We ran SCAN on NaNbN2 (R-3m) (+3% biaxial strain in the (0001) plane) and found that its computed direct band gap is 1.312 eV.

When SnPbSTe (R3m, No. 160) (under biaxial strain of -1.5% in the (0001) plane) is calculated with MACE-MPA-0 (machine-learned potential), the mean atomic volume is 30.4 Å³ per atom.

When GaAgCs<sub>2</sub>Cl<sub>6</sub> (P4/mmm, No. 123) is calculated with PET-OMat-S (machine-learned potential), the heat of formation is -1.48 eV atom⁻¹.

When monoclinic cobalt monogermanide (+2.4% equibiaxial strain in (001), other strain components zero) is calculated with PBEsol, the electronic density of states near the Fermi level (within about 0.2 eV) is 0.604 states/eV per atom, the energy relative to the unstrained structure is 16.93 meV/atom and the average in-plane normal stress (+ tensile, − compressive) is 8.456 GPa.

When YGa2N3 (P-3m1) (on the lattice of YSc2N3) is calculated with HSE03, the computed direct band gap is 1.708 eV.

When AgMg<sub>14</sub>Sb (P-6m2, No. 187) (+2% uniaxial strain parallel to [0001]) is calculated with r2SCAN, the lattice constant a is 6.251 angstrom, the c lattice constant is 10.43 angstrom, the crystal density is 2.682 g cm⁻³, the average distance from each atom to its closest neighbor is 3.114 angstrom, the minimum first-shell distance around Ag is 3.109 angstrom and the largest Ag–ligand distance in the first coordination shell is 3.125 angstrom.

When Pb5Cl2Br8 (P4/n) (on the lattice of Ba5Cl2Br8) is calculated with HSE06@PBE, the computed band-gap energy is 3.58 eV.

We ran PET-OMat-S+D3(BJ) (machine-learned potential) on Sn4S3Se5 (Cm) (Cm order with 33% unlike pairs) and found that its total energy with respect to the Cm configuration with 46% unlike-atom pairs is 3.753 meV/atom.

We ran LAK on Zn<sub>3</sub>SnO<sub>4</sub> (P3m1, No. 156) and found that its computed band-gap energy is 0.00 eV.

When RuReV<sub>2</sub> (Fm-3m, No. 225) is calculated with MS2, the lowest zone-centre optic mode frequency (negative when imaginary) is 196.1 cm^-1.

When Cd2Ta2O7 (Fd-3m) (+1% uniaxial strain along [110]) is calculated with PBEsol, the mean atomic volume is 12.8 Å³ per atom. In experiments on unstrained Cd2Ta2O7 (Fd-3m), the volume is 12.71 Å³/atom (diffraction).

When TiRb<sub>4</sub>Se<sub>4</sub> (P-43m, No. 215) is calculated with PET-OMAD-S (machine-learned potential), the VRH shear modulus G is 7.92 GPa, the VRH Young's modulus is 20.24 GPa, the C<sub>11</sub> is 30.48 GPa, the C<sub>12</sub> is 7.53 GPa and the C<sub>44</sub> is 6.16 GPa.

When AlCuNi (Imm2, No. 44) is calculated with PBEsol, the electronic density of states near the Fermi level (within about 0.2 eV) is 0.477 states/eV per atom and the mean Fermi speed is 6.167 10⁵ m/s.

We ran MACE-MPA-0+D3(BJ) (machine-learned potential) on wurtzite lithium iodide (remark: without LO-TO splitting) and found that its ω<sub>max</sub>(Γ) is 315 cm^-1. Measurements on LiI (Fm-3m) find a highest zone-centre phonon of 144 cm⁻¹ (film, far-infrared transmission).

We ran PBE on CuLiF<sub>2</sub> (P4/mmm, No. 123) and found that its lattice constant a is 3.275 angstrom, its c lattice constant is 4.134 angstrom, its crystal density is 4.063 g cm⁻³ and its average distance from each atom to its closest neighbor is 2.067 angstrom.

When TiWO5 (Amm2) is calculated with MACE-MPA-0 (machine-learned potential) (remark: without LO-TO splitting), the ω<sub>max</sub>(Γ) is 799 cm^-1.

We ran PET-MAD-S 1.6 (machine-learned potential) on ordered Ba<sub>0.5</sub>Sr<sub>0.5</sub>Ga<sub>4</sub> (C2/m, No. 12) and found that its lowest zone-centre optic mode frequency (negative when imaginary) is 58.24 cm^-1.

When GaInCu<sub>2</sub>O<sub>4</sub> (P-3m1, No. 164) (+2% equibiaxial strain in (10-10), other strain components zero) is calculated with PBE, the average in-plane normal stress (+ tensile, − compressive) is 6.514 GPa.

When a sheet of NbWS2Se2 (-1.6% biaxial strain in its plane) is calculated with PET-MAD-S 1.6 (machine-learned potential), the energy relative to the unstrained structure is 6.287 meV/atom and the mean in-plane 2D stress (positive = tensile) is -1.997 N/m.

When KPbCl3 (Pm-3m) is calculated with r2SCAN, the hole eff. mass (directional harmonic avg.) is 0.207 m_e, the VRH shear modulus G is 8.94 GPa, the VRH Young's modulus is 23.93 GPa, the C<sub>11</sub> is 59.03 GPa and the C<sub>12</sub> is 7.40 GPa.

We ran LDA on a sheet of MnS2 (remark: not the ground state) and found that its electronic density of states near the Fermi level (within about 0.2 eV) is 0.570 states/eV per atom, its DOS spin polarization near E<sub>F</sub> is -20.66 % and its largest on-site spin moment is 2.289 μB.

We ran PBEsol on CoFeGeSi (P2<sub>1</sub>, No. 4) (remark: doubtful) and found that its electronic density of states near the Fermi level (within about 0.2 eV) is 0.361 states/eV per atom and its DOS spin polarization near E<sub>F</sub> is -51.11 %.

When ordered Hf<sub>0.5</sub>Zr<sub>0.5</sub>O<sub>2</sub> (P4/mmm, No. 123) is calculated with r2SCAN, the crystal density is 8.539 g cm⁻³, the average distance from each atom to its closest neighbor is 2.187 angstrom, the lattice constant a is 3.580 angstrom, the c lattice constant is 5.064 angstrom and the average nearest-neighbor distance at the 8-coordinate Zr site is 2.200 angstrom.

We ran WC on NiCO<sub>3</sub> (nickel carbonate) (R-3c, No. 167) (+1% equibiaxial strain in (0001), other strain components zero) and found that its total magnetic moment per atom is 0.00 μ_B/atom.